How well do first-principles methods describe (NH3OH)Cl (P21/c)?

Density: calculated: r2SCAN+rVV10 1.76 g/cm³ | lab: 1.68 g/cm³ (monoclinic, 293 K); 1.67 g/cm³; 1.7 g/cm³ (solid)
Formation energy: calculated: r2SCAN+rVV10 -0.593 eV/atom | lab: -76.5 kcal/mol, or -0.474 eV/atom (formation enthalpy, solid)
Volume: calculated: r2SCAN+rVV10 9.36 Å³/atom | lab: 9.77 Å³/atom (diffraction); 9.60 Å³/atom (100 K, diffraction)